Simulation summary

[DFT (PBE)] hexagonal close-packed potassium: average DOS within approximately ±0.2 eV of the Fermi level = 0.757 states/eV per atom, average electron speed at the Fermi level = 7.877 10⁵ m/s, ΔE vs. BCC = -7.29 meV/atom
[MACE-MPA-0+D3(BJ) (machine-learned potential)] tetragonal LiCuIn2Se4 (space group I-4, #82): average volume per atom = 24.8 Å³/atom
[r2SCAN meta-GGA] monoclinic Cs2AlGaS4 (space group C2, #5): shortest Al nearest-neighbour distance = 2.257 angstrom, maximum first-shell bond length around aluminum = 2.259 angstrom
[PET-MAD-S 1.6 (machine-learned potential)] trigonal GaAl2Sb3 (space group P3m1, #156): elastic tensor component C44 = 23.35 GPa
[RPBE] tetragonal WTaO4 (space group I-4m2, #119), at p = 12 GPa: average DOS within approximately ±0.2 eV of the Fermi level = 0.207 states/eV per atom
[DFT (PBE)] Ta3VS10 (space group Pmm2), at 4 GPa: calculated E_gap = 0.00 eV
[DFT (PBE)] nickel oxide, 2D sheet, constrained to the SnO lattice: average DOS within approximately ±0.2 eV of the Fermi level = 0.953 states/eV per atom
[DFT (PBEsol)] α-Zr (space group P63/mmc): a = 3.184 angstrom, cell parameter along the c axis = 5.123 angstrom, calculated density = 6.737 g/cm^3, nearest-neighbor distance averaged over all atoms = 3.153 angstrom; vs expt.: a = 3.231, c = 5.146 Å (α, hexagonal), density = 6.51 g/cm³ (hcp, 293 K)
[r2SCAN meta-GGA] CuAu-I ordered In0.5Ga0.5As (space group P-4m2, #115): v_L (polycrystal) = 4.542 km/s, aggregate shear-wave velocity V_S = 2.579 km/s, Debye temperature derived from elastic moduli = 289.9 K
[DFT (PBE)] Ga4PAs2Sb (space group Amm2), +2% uniaxial strain along [010]: average volume per atom = 24.8 Å³/atom
[DFT (PBEsol)] BeSe (space group Fm-3m): K_0 = 94 GPa; vs expt.: BeSe (zinc blende (B3), F-43m): bulk modulus = 92.2 GPa (powder, 300 K)
[DFT (PBE)] θ-alumina: calculated density = 3.509 g/cm^3, nearest-neighbor distance averaged over all atoms = 1.803 angstrom, a = 11.93 angstrom, cell length b = 2.941 angstrom, cell parameter along the c axis = 5.671 angstrom, interaxial angle β in the conventional cell = 104.0 °; vs expt.: density = 3.56 g/cm³ (θ, 293 K), a = 11.795, b = 2.91, c = 5.621 Å (powder, diffraction structure refinement, on the paper's own axes)
[HSE03] orthorhombic MgZnSi4O10 (space group Amm2, #38), constrained to the MgZnGe4O10 lattice: calculated minimum vertical band gap = 4.370 eV
[GFN1-xTB (tight binding)] Pt3TeSSe4, 2D sheet, uniaxial strain of +1.6% parallel to the shortest primitive vector, no Poisson relaxation: total energy per atom referenced to zero strain = 1.519 meV/atom, uniaxial stress as force per unit width (positive for tension) = 0.760 N/m
[PET-OMat-S (machine-learned potential)] rhombohedral ordered Ge1.5Si1.5N4 (space group R-3m, #166): average volume per atom = 9.3 Å³/atom
[WC] orthorhombic CaSn (space group Cmcm, #63), +1% strain applied along the [001] axis: average volume per atom = 29.7 Å³/atom
[r²SCAN+D3(BJ)] carobbiite (potassium fluoride), (001)-plane biaxial strain: +2.4%: calculated minimum vertical band gap = 6.753 eV; vs expt.: unstrained KF (rocksalt, Fm-3m): band gap = 10.7 eV
[PET-OMat-S (machine-learned potential)] PdAu7 (space group Fm-3m) (remark: without LO-TO splitting): ω_max(Γ) = 151 cm^-1
[DFT (PBE)] hexagonal aluminum phosphide (space group P-6m2, #187): average volume per atom = 16.8 Å³/atom
[DFT (PBEsol)] TaNb2VO10 (space group P-4), -1.2% biaxial strain in the (001) plane (remark: doubtful): reciprocal of the direction-averaged inverse hole effective mass = 1.736 m0
[PET-OMat-S+D3(BJ) (machine-learned potential)] trigonal InGa5As3Bi3 (space group P3m1, #156): K_0 = 49 GPa
[mBJ] Sc2InAlO6 (space group R3), -2% biaxial strain in the (0001) plane (remark: doubtful): reciprocal of the direction-averaged inverse hole effective mass = 3.687 m0
[PBE+D3(BJ)] monoclinic ordered TiSe0.75Te1.25 (space group Pm, #6): average volume per atom = 24.0 Å³/atom
[TASK] trigonal PbMgSe2 (space group P3m1, #156): CBM effective mass = 0.52 m0